When Cu2ReO5 [C2/m] is calculated with DFT (r2SCAN), the heat of formation is -1.20 eV atom⁻¹. When a (20-1) slab of N4 Nd2 Ta1 Tb1 [C2/c, no. 15] is calculated with DFT (r2SCAN) (remark: on (20−1), N next to Nd, H to N), the E_ads(dissociated NH3, adjacent fragments, r2SCAN) is -1.11 eV. We ran DFT (r2SCAN) on a (11-28) slab of La2 Ni2 Se1 [P63/mmc, no. 194] and found that its E_surf is 0.97 J/m². We ran hybrid DFT (HSE06) on Ba1 Cd2 Cl3 F6 Tl3 [Cmcm, no. 63] and found that its calculated Eg^dir is 3.34 eV. When Ag1 K1 O4 Y2 [P-3m1, no. 164] is calculated with r²SCAN, without spin-orbit coupling, averaged at 300 K, over all directions, the avg. mh* is 3.36 m_0. We ran r²SCAN+rVV10 on Cu1 In2 Li1 Te8 Zn4 [P-42m, no. 111] and found that its heat of formation is -0.53 eV atom⁻¹. We ran DFT (r2SCAN) on Ba1 La1 Pt4 [F-43m, no. 216] and found that its B0 is 135 GPa. When O16 V13 [I-43m, no. 217] is calculated with DFT (r2SCAN), the theoretical density is 5.16 g cm⁻³, the atomization energy per atom is 6.14 eV atom⁻¹ and the D(EF) is 0.272 per eV per atom. We ran rev-vdW-DF2 on AlSbTe3 [P-3m1] and found that its net magnetization is 0.00 Bohr magnetons per atom. We ran DFT (r2SCAN) on Mn2Al3Si [C2] and found that its heat of formation is -0.21 eV atom⁻¹. When the (010) surface of Al3AsS3 [Cmc21] is calculated with r²SCAN+rVV10, the ionisation energy is 6.61 eV. We ran DFT (r2SCAN) on RbHf9N10 [P-3m1] and found that its net magnetization is 0.00 Bohr magnetons per atom. When La3BiSe3 [R3c] is calculated with r²SCAN+rVV10, the net magnetization is 0.00 Bohr magnetons per atom. We ran r²SCAN+rVV10 on Ba2 Ca1 Ga2 N4 [Pnna, no. 52] and found that its calculated Eg^dir is 2.51 eV. When Cu1 Li5 S3 [C2/c, no. 15] is calculated with hybrid DFT (HSE06), the heat of formation is -1.27 eV atom⁻¹. We ran DFT (r2SCAN) on the (10-11) surface of Ta2WC3 [R-3m] and found that its E_surf is 2.79 J/m². We ran derived from HSE06, and from the study of doping limits (r²SCAN+rVV10, against HSE06's band edges) on LiMg2InTe4 [I-42m] and found that its separation of the n-type and p-type Fermi-level pinning energies is 0.95 eV. When Ca1 Li4 N6 Si2 Sr2 [C2/m, no. 12] is calculated with PBEsol ΔSCF, scaled to measurement, the estimated lowest 4f→5d absorption energy of Ce³⁺ is 1.72 eV. We ran r²SCAN+rVV10 on Cu1 Na2 Nd1 Si5 Sr3 Zn4 [R3m, no. 160] (remark: 4f moments left out) and found that its net magnetization is 0.00 Bohr magnetons per atom. When Ge1 O4 Pb1 [Pbcn, no. 60] is calculated with DFT (r2SCAN), the shear elastic modulus is 84 GPa and the Young modulus is 217 GPa. We ran hybrid DFT (HSE06) on Cl4 Cu1 Ga1 [I-4, no. 82] and found that its calculated VBM–CBM gap is 3.93 eV. When chalcopyrite beryllium silicon nitride is calculated with hybrid DFT (HSE06), the calculated VBM–CBM gap is 4.88 eV. We ran r²SCAN+rVV10 on Bi2 O1 Y4 [I4/mmm, no. 139] and found that its shear elastic modulus is 41 GPa and its Young modulus is 104 GPa. We ran r²SCAN+rVV10 on Ac3 Bi1 S3 [Cc, no. 9] (no spin) and found that its heat of formation is -2.12 eV atom⁻¹. We ran hybrid DFT (HSE06) on Hf2 N3 Nb1 O2 [Cmcm, no. 63] and found that its net magnetization is 0.00 Bohr magnetons per atom. We ran DFT (r2SCAN) on Al1 Mn2 Ni5 [P4/mmm, no. 123] and found that its largest site-resolved magnetic moment is 3.66 μ_B, its saturation magnetization is 1.30 T, its absolute DOS spin polarization at EF is 34 % and its energy of the lowest non-ferromagnetic order relative to the ferromagnetic state is 65 meV per magnetic atom. We ran hybrid DFT (HSE06) on Ba1 Bi2 O6 [P-31m, no. 162] and found that its volume is 17.3 Å^3/atom. When CuMg2GaW4O16 [P2/c] is calculated with hybrid DFT (HSE06), the calculated VBM–CBM gap is 2.18 eV. When a (20-1) slab of B-type neodymium sesquioxide [C2/m, no. 12] is calculated with r²SCAN+U (remark: 4f levels left out), the ionisation energy is 5.88 eV. We ran DFT (r2SCAN) on Pb3Zr2TiO9 [P3m1] (remark: without LO-TO splitting) and found that its highest Γ-point phonon frequency is 794 cm^-1. When Ca2 O5 Te1 [Pnma, no. 62] is calculated with DFT (r2SCAN), the net magnetization is 0.00 Bohr magnetons per atom. When lanthanum dialuminide [I41/amd, no. 141] is calculated with DFT (r2SCAN), the net magnetization is 0.00 Bohr magnetons per atom.